Simulation summary

RbCuO (rubidium copper oxide) in I4/mmm was studied in r²SCAN, where its bulk modulus equals 31 GPa.

Within r²SCAN, intermetallic ZrIr in Cmcm is found to have a bulk modulus of 200 GPa.

Within r²SCAN, K3GdBr6 (potassium gadolinium bromide) in P21/c is found to have a bulk modulus of 14 GPa.

Ni21OsO22 (nickel osmium oxide) in P-1 was studied in r2SCAN+U, where its bulk modulus equals 214 GPa.

Within r²SCAN, MgRe2N4 (magnesium rhenium nitride) in P-3m1 is found to have a bulk modulus of 129 GPa.

Within r²SCAN, Be2HfN2 (beryllium hafnium nitride) in P63/mmc is found to have a bulk modulus of 243 GPa.

Within r2SCAN+rVV10, ZnSn2Sb (zinc tin antimonide) in I-42d is found to have a bulk modulus of 43 GPa.

Mg5Ti2Nb2C3O6 in P63/mmc was studied in r²SCAN, where its bulk modulus equals 203 GPa.

Ta2VSi2 (tantalum vanadium silicide) in P4/mbm was studied in LDA, where its bulk modulus equals 228 GPa.

Sr2Bi2O7 (strontium bismuth oxide) in Imma was studied in r2SCAN+rVV10, where its bulk modulus equals 121 GPa.

Within r²SCAN, Ra2P2S6 in P21/c is found to have a bulk modulus of 22 GPa.

Within r²SCAN, Ta4SiB5 in Cmcm is found to have a bulk modulus of 286 GPa.

NiSc7S6 in R-3 was studied in r²SCAN, where its bulk modulus equals 94 GPa.

Within r²SCAN, intermetallic PdZn3 in I4/mmm is found to have a bulk modulus of 132 GPa.

HgCdSeS in R3m was studied in r2SCAN+rVV10, where its bulk modulus equals 58 GPa.

Ga4Nb3O14 (gallium niobium oxide) in P-1 was studied in r²SCAN, where its bulk modulus equals 159 GPa.

ThMn12-type YFe12 in I4/mmm was studied in r²SCAN, where its bulk modulus equals 140 GPa.

LiMg3Ga3Te8 (lithium magnesium gallium telluride) in P-4 was studied in r²SCAN, where its bulk modulus equals 32 GPa.

Hf6NbN8 (hafnium niobium nitride) in Fm-3m was studied in PBEsol, where its bulk modulus equals 259 GPa.

Within r²SCAN, Rb3AsSe4 in Pnma is found to have a bulk modulus of 14 GPa.

Ni7Cu6AlGe2 (nickel copper aluminum germanide) in Pmmm was studied in r²SCAN, where its bulk modulus equals 186 GPa.

Zr2TaWC4 (zirconium tantalum tungsten carbide) in P63/mmc was studied in r²SCAN, where its bulk modulus equals 296 GPa.

In2GaO4(OH) in Pmn21 was studied in r²SCAN, where its bulk modulus equals 143 GPa.

CoAsO4 in P3121 was studied in r2SCAN+U, where its bulk modulus equals 32 GPa.

Experimentally, Hf3N4 (I-43d) has a bulk modulus of 227 GPa (powder, compression measurements). Within r2SCAN+rVV10, Hf3N4 (trihafnium tetranitride) in R-3m is found to have a bulk modulus of 229 GPa.

Within r²SCAN, CsTh6Ga2Al5Ge2Si9 in P-6m2 is found to have a bulk modulus of 78 GPa.

Na3Ni2O6 in C2/m was studied in r²SCAN, where its bulk modulus equals 111 GPa.

Within r2SCAN+rVV10, Ge15Se2 in P-3m1 is found to have a bulk modulus of 70 GPa.

Within r2SCAN+rVV10, CdIr2Se4 in Fd-3m is found to have a bulk modulus of 104 GPa.

Within r2SCAN+D4, Nb5Sb9Se20 in P1 is found to have a bulk modulus of 29 GPa.

Sc2TeI4 in C2/m was studied in r2SCAN+rVV10, where its bulk modulus equals 16 GPa.

LaWSbO6 in P21/c was studied in PBEsol, where its bulk modulus equals 65 GPa.